Computed values

Q: What does PBEsol give for the (11-20) surface of WMoN2 (space group P3m1) (5.8 Å film) (remark: doubtful: the gap is so narrow that the bands may be crossed or inverted)?
A: The computed direct gap E_g,dir is 0.104 eV.

Q: What does LDA give for the (0001) surface plane of rhombohedral Bi (d_slab = 3.9 Å)?
A: The electron affinity (EA) is 4.42 eV.

Task: estimate the SevenNet-0 (machine-learned potential) result for HfZr2Si3O12 (space group P2).
Answer: incompressibility 48 GPa

Q: What does HSE06@PBE give for ordered Cd0.25Zn0.75O (space group P3m1)?
A: The computed direct gap E_g,dir is 1.729 eV.
As measured, Cd0.25Zn0.75O (alloy, P63mc) has a band gap of 2.46 eV (film, near-band-edge luminescence).

Q: What does SevenNet-l3i5 (machine-learned potential) give for Cs2CdClF3 (space group Immm)?
A: The highest Γ-point phonon frequency of the simulation cell is 289.6 cm^-1.

Task: estimate the r2SCAN result for the (100) surface plane of ordered PdGe0.5Si0.5 (space group P21) (d_slab = 14.8 Å).
Answer: E_vac − E_F 4.64 eV

Q: What does HSE06@PBE give for the (110) surface plane of SnS (space group Pnma) (d_slab = 5.6 Å)?
A: The computed VBM–CBM gap is 1.33 eV.
Experimentally, bulk SnS (orthorhombic (GeS-type, Pnma)) has a band gap of 1.16 eV (single crystal, 20 K, x-polarised optical absorption).

Q: What does PBE give for FeB-type ZrGe?
A: The unit-cell edge length a is 7.106 angstrom, the b is 3.941 angstrom, the lattice parameter c is 5.424 angstrom, the density ρ is 7.164 g/cm3, the mean nearest-neighbour (NN) spacing is 2.713 angstrom and the separation of the closest pair of atoms is 2.672 angstrom.

Q: What does PBEsol give for the (010) surface of WMoSi4 (space group Cmmm) (15.7 Å film) (remark: doubtful: it includes the strain energy of another functional's geometry)?
A: The E_surf is 2.79 J m⁻².

Q: What does PBE give for the (001) surface of Hf2TiC3 (space group Immm) (9.6 Å film)?
A: The E_vac − E_F is 3.21 eV.

Q: What does PBE give for a neutral Al vacancy (next to 4 Al, 4 In and 4 Zr) in Zr2In3Al3 (space group P-4m2) (32-atom cell)?
A: The mean radial shift ⟨Δr⟩ of the defect's first neighbours (negative if inward) is -0.032 angstrom and the largest atomic shift in the host crystal is 0.168 angstrom.

Q: What does MACE-MPA-0 (machine-learned potential) give for Y2LuScO6 (space group R3)?
A: The enthalpy of formation is -3.71 eV per atom.